Calculated properties

At the PBEsol level, the Zn-Cd-Al compound ZnCdAl in P4mm (uniaxially strained by -2% along [110]) shows a density of states within about 0.2 eV of the Fermi energy of 0.273 states/eV per atom, a mean Fermi velocity ⟨v_F⟩ of 10.42 10⁵ m/s, a ΔE vs. the undeformed cell of 2.467 meV per atom and a longitudinal stress in uniaxial tension (+) or compression (−) of -2.040 GPa. According to PET-OMat-S (machine-learned potential), Ta2MoCN2 in P-6m2 has an elastic stiffness coefficient c44 of 167.7 GPa, a ν_VRH of 0.261, a polycrystalline longitudinal elastic wave velocity v_l of 6.741 km/s, an aggregate shear-wave velocity V_S of 3.833 km/s and an elastic-constant Debye temperature T_D of 573.0 K. According to PBE, ordered Na₀.₅Li₀.₅TaO₂ in P-3m1 (+1.6% (0001) biaxial strain) has a mean atomic volume of 11 A^3/atom. At the PBEsol level, t-ZrO₂ (-1.5% (001) biaxial strain, out-of-plane dimension fixed) shows a ΔE vs. the undeformed cell of 10.20 meV per atom and a mean in-plane normal stress in the tension-positive convention of -9.574 GPa. At the LDA level, the Co-Pd compound Co₂Pd in Cmcm (NSP calculation) shows a calculated band gap of 0.0 eV. Experimentally, TiN (Fm-3m) has a bulk modulus of 318 GPa (rock-salt). According to RPBE, rock-salt TiN has an incompressibility of 265 GPa. According to PBEsol+U, MnSi2O5 in C2/c (no spin) (remark: doubtful: it includes the strain energy of another functional's geometry) has an energy referenced to the solution from a ferromagnetic initial guess of 4317 meV per Mn atom. According to PBE, In₂AlP₂As in P3m1 (constrained to the Ga₂AlP₂As lattice) has an avg. NN distance r_NN of 2.390 Å and a mean distance between the indium site and the 4 closest atoms of 2.459 Å. At the PBE+D3(BJ) level, a sheet of Bi2Te3 (+1% biaxial strain in its plane) shows a lowest Γ-point phonon frequency excluding acoustic modes (imaginary reported as negative) of 40.25 cm⁻¹. At the PBE level, CaCNSb in R3m (P = 1 GPa) shows a calculated minimum direct band gap of 0.730 eV. According to PBE0, CuSb4AlTe8 in C2/m (+2% uniaxial strain along [010]) has a calculated minimum direct band gap of 0.211 eV. At the r2SCAN+rVV10 level, CuGeO₂ in P4/nmm (constrained to the SnGeO₂ lattice) shows a density of states within about 0.2 eV of the Fermi energy of 0.243 states/eV per atom. At the HSE06@PBE level, ordered Ga₀.₆Al₀.₄P in Cm (uniaxial [100] strain of -3%, laterally clamped) shows a calculated band gap of 1.9 eV. At the MS2 level, L12 TiPt3 in Pm-3m (+2.4% biaxial strain in the (001) plane, other dimensions held) shows a density of states within about 0.2 eV of the Fermi energy of 0.345 states/eV per atom and a mean Fermi velocity ⟨v_F⟩ of 2.838 10⁵ m/s. At the PBEsol level, ordered Ba₀.₅Ca₀.₅TiO₃ in P4/mmm (+3% (001) biaxial strain) shows a mean atomic volume of 13 A^3/atom. At the PET-OMat-S+D3(BJ) (machine-learned potential) level, Li₇TaAs₄ (lithium tantalum arsenide) in C2/c shows an incompressibility of 44 GPa. In experiments on unstrained SiO2 (P3121), the volume is 12.58 Å³/atom (diffraction). At the PBEsol level, SiO₂ in I4₁/amd (uniaxially strained by -0.8% along [100]) shows a mean atomic volume of 9 A^3/atom. At the PBE level, the Pd-Au-In compound PdAu₂In₃ in R3m shows a mean atomic volume of 23 A^3/atom. At the PET-OMat-S (machine-learned potential) level, TiVO₄ (titanium vanadium oxide) in Cmmm (-0.75% (100) biaxial strain) shows a ΔE vs. the undeformed cell of 2.013 meV per atom and a mean in-plane normal stress in the tension-positive convention of -4.184 GPa. At the B3LYP level, Cu₂CN₂ in I4/mmm (-0.75% (100) biaxial strain) shows a calculated band gap of 2.1 eV. At the PBEsol level, CaMgNb₂P₄ (calcium magnesium niobium phosphide) in P4/mmm (remark: doubtful) shows a density of states within about 0.2 eV of the Fermi energy of 0.353 states/eV per atom. Measurements on unstrained SnSe2 (P-3m1) find a band gap of 1.31 eV (indirect absorption edge at 5-300 K). At the HSE06+D3(BJ) level, 1T-SnSe2 in P-3m1 (-1% biaxial strain in the (0001) plane) shows a calculated band gap of 1.0 eV. At the PBE level, In2Ga3Al3N8 in Pm (+1.12% shear strain between [001] and [010]) (remark: doubtful: the differences between the cells may be largely numerical noise or rounding) shows a conduction-band effective mass of 0.17 mₑ. According to GFN1-xTB (tight binding), In6N5P in Cm has a mean atomic volume of 19 A^3/atom.